Computed values

r²SCAN predicts that NaCaSeCl (space group #160) has a formation energy of -2.10 eV per atom.
r2SCAN-L predicts that AlZn3 (space group #166) (+3% biaxial strain in the (0001) plane) (remark: doubtful) has a mean Fermi velocity of 13.88 10⁵ m/s.
GGA-PBEsol gives Ca2PtAuP2 (space group #187) (+3% biaxial strain in the (001) plane) a calculated band gap of 0.00 eV.
r²SCAN predicts that InGaPSb (space group #11) (remark: without LO-TO splitting) has a highest zone-center phonon of 326 cm⁻¹.
GGA-PBEsol predicts that NaLi2N9 (space group #12) has a mean electronic relative permittivity of 2.693 and a long-wavelength refractive index (mean over directions) of 1.641.
LDA predicts that ScRhPt2 (space group #123) has a formation energy of -0.95 eV per atom.
GGA-PBEsol predicts that Rb3PSe4 (space group #217) has a lowest optical phonon at the zone centre (negative if imaginary) of 43.46 cm⁻¹, a mean electronic relative permittivity of 4.178, a long-wavelength refractive index (mean over directions) of 2.044 and a birefringence (extraordinary less ordinary index) of 0.000.
SevenNet-l3i5 (machine-learned potential) predicts that Ti3NbMoGe3 (space group #99) (remark: doubtful: it relaxed to a cell whose proportions differ from the given one's by over 8%) has a formation energy of -0.31 eV per atom.
r²SCAN gives Ga2AlAs3 (space group #36) a volume of 22.8 Å³ per atom.
HSEsol+SOC predicts that CsZn2 (space group #74) (on the lattice of CsHg2) has a density of states within about 0.2 eV of the Fermi level of 0.463 states/eV per atom.
LDA gives SnAs2Te4 (space group #166) (remark: without LO-TO splitting) a highest zone-center phonon of 187 cm⁻¹.
GGA-PBEsol gives Ta4ZnAlN2 (space group #187) a bulk modulus of 222 GPa.
GGA-PBEsol predicts that ordered KI1.5Cl0.5 (space group #2) has a formation energy of -1.23 eV per atom.
vdW-DF-cx predicts that Ba4Zr3PbO12 (space group #229) (remark: doubtful) has a hole mass (harmonic mean over directions) of 1.208 m_e.
PET-OMat-S (machine-learned potential) predicts that β-molybdenum digermanide (space group #139) (remark: without LO-TO splitting) has a highest zone-center phonon of 242 cm⁻¹.
PET-OMAD-S (machine-learned potential) predicts that GaAl2BSb4 (space group Pm) has a shear modulus (Hill average) of 31.53 GPa, a Young's modulus (Hill average) of 80.03 GPa, a Poisson's ratio (Hill average) of 0.269, a Vickers hardness (empirical estimate) of 4.761 GPa, a longitudinal speed of sound in a polycrystal of 4.463 km/s and a transverse speed of sound in a polycrystal of 2.508 km/s.
rVV10 gives Ti3Se2S4 (space group C2/m) (at 4 GPa) a lowest optical phonon at the zone centre (negative if imaginary) of 115.5 cm⁻¹.
HSE gives Rb2CuAgZn2Se4 (space group #12) (-2.4% uniaxial strain along [100], other dimensions held) a calculated band gap of 2.71 eV.
vdW-DF2 gives L12 Ni3Sn a volume of 14.2 Å³ per atom. In experiments on it, the volume is 13.03 Å³/atom (diffraction).
r2SCAN+D3(BJ) gives VF5 (vanadium pentafluoride) (space group #9) a lowest optical phonon at the zone centre (negative if imaginary) of 21.47 cm⁻¹.
HSE predicts that Pd5AgSe (space group #123) (remark: doubtful) has a density of states within about 0.2 eV of the Fermi level of 0.328 states/eV per atom.
r²SCAN gives BaRh6Si4 (space group #187) a density of 8.670 g/cm³, a mean distance to the nearest neighbour of 2.535 Å, a lattice constant a of 7.103 Å, a lattice constant c of 3.801 Å and a mean distance from the Ba site to its 12 nearest neighbours of 3.161 Å.
GGA-PBEsol predicts that Zr3CN (space group #148) (remark: without LO-TO splitting) has a highest zone-center phonon of 574 cm⁻¹.
HSE predicts that B5PAs3Sb (space group #160) has a calculated band gap of 1.12 eV.